MgPb2SnS4 (P2/m) was studied in LDA, where its average volume per atom equals 22.4 Å³ per atom. the tantalum niobium hafnium carbide Ta3NbHf2C6 (P3m1, #156) was studied in PBEsol, where its density of states within about 0.4 eV of the Fermi energy equals 0.291 states/eV per atom, its Hill-averaged shear modulus G_H equals 225.8 GPa, its VRH Young's modulus equals 544.4 GPa, its C11 equals 597.4 GPa, its C12 equals 143.9 GPa and its C13 equals 182.7 GPa. Within optB88-vdW, the platinum lead bismuth oxide PtPbBiO6 (P312, #149) is found to have an average volume per atom of 14.3 Å³ per atom. Within SevenNet-l3i5 (machine-learned potential), the Mg-Hf-Pd compound MgHfPd2 (Cmmm, #65) is found to have an average volume per atom of 18.2 Å³ per atom. wurtzite InN (P63mc, #186) (-0.8% strain applied along the [11-20] axis) was studied in PBEsol, where its strain energy per atom equals 0.508 meV/atom and its uniaxial stress (tension positive) equals -1.197 GPa. Within HISS, the tantalum palladium ruthenium silicide Ta2Pd3Ru3Si4 (I4/mmm, #139) is found to have a calculated electronic band gap of 0.00 eV. the niobium vanadium carbide NbV3C4 (Pm-3m, #221) was studied in PET-OMAD-S (machine-learned potential), where its longitudinal wave velocity of the polycrystalline aggregate equals 9.020 km/s, its polycrystalline shear wave velocity equals 5.152 km/s and its Debye temperature from elastic constants equals 807.7 K. HgZn3STe3 (Amm2, #38) was studied in r2SCAN+rVV10, where its formation energy per atom equals -0.49 eV per atom. Within PET-MAD-S 1.6 (machine-learned potential), WPt2 (I4/mmm) (on the lattice of TaPt2) is found to have a lowest Γ-point phonon frequency excluding acoustic modes (imaginary reported as negative) of 80.87 cm⁻¹. Cs2MgSiTe4 (I-42m) was studied in evGW@r2SCAN, where its calculated E_g (direct) equals 3.508 eV. CdGeTeO6 (P312, #149) was studied in HSE06, where its calculated E_g (direct) equals 4.252 eV and its hole eff. mass (directional harmonic avg.) equals 1.083 mₑ. perovskite LaScO3 (+1.2% strain applied along the [010] axis) was studied in DD-RSH-CAM, where its calculated electronic band gap equals 7.36 eV. When unstrained LaScO3 (Pnma) is measured, the band gap is 6.0 eV (onset of optical conductivity). Within PBEsol+SOC, the Nb-Mo-Pd compound NbMoPd (P4/nmm, #129) ((001) biaxial strain, ε_∥ = +2%, ε_⊥ = 0) is found to have a density of states within about 0.2 eV of the Fermi energy of 0.722 states/eV per atom. Within rev-vdW-DF2, TaNbSi2As2 (P4mm, #99) is found to have a density of states within about 0.2 eV of the Fermi energy of 0.244 states/eV per atom. Within HSE03, the calcium lanthanum telluride CaLa2Te3 (P-3m1, #164) ([0001]–[1-100] shear strain: +1.8%) is found to have a density of states within about 0.2 eV of the Fermi energy of 0.356 states/eV per atom, a strain energy per atom of 1.393 meV/atom and a shear stress of 0.746 GPa. the palladium vanadium oxide PdV2O6 (C2/m, #12) was studied in MACE-MPA-0 (machine-learned potential), where its average volume per atom equals 16.7 Å³ per atom. the Ni-Rh-Al compound NiRhAl2 (P3m1, #156) was studied in r²SCAN, where its in-plane ρλ product equals 7.732 10⁻¹⁶ Ω m² and its c-axis resistivity scaling figure of merit (ρ_0λ) equals 20.01 10⁻¹⁶ Ω m². Mg2GeSiAs4 (I-4, #82) was studied in HSE06 (remark: without LO-TO splitting), where its ω_max(Γ) equals 393 cm⁻¹. AlGeP (R3m) was studied in PBEsol, where its average volume per atom equals 21.3 Å³ per atom. Within r2SCAN+rVV10, SrCuAsF (P4/nmm, #129) ([100]–[001] shear strain: +3.38%) is found to have a density of states within about 0.2 eV of the Fermi energy of 0.354 states/eV per atom, a strain energy per atom of 2.863 meV/atom and a shear stress of 1.527 GPa. the beryllium zinc telluride BeZnTe2 (R3m, #160) ((0001) biaxial strain, ε_∥ = +4.5%, ε_⊥ = 0) was studied in PBEsol, where its strain energy per atom equals 36.89 meV/atom and its average in-plane stress (tensile positive) equals 4.821 GPa. Within optPBE-vdW, SnTe (R-3m) (-0.75% biaxial strain in the (0001) plane) is found to have an average volume per atom of 35.9 Å³ per atom. In experiments on unstrained SnTe (Fm-3m), the volume is 31.45 Å³/atom (diffraction). Within HSE06, the Mo-Ru-Ni compound Mo3Ru2Ni (P-6m2, #187) is found to have a calculated electronic band gap of 0.00 eV. Within HSE06, GdSH (P63/mmc, #194) is found to have a lowest Γ-point phonon frequency excluding acoustic modes (imaginary reported as negative) of 95.13 cm⁻¹.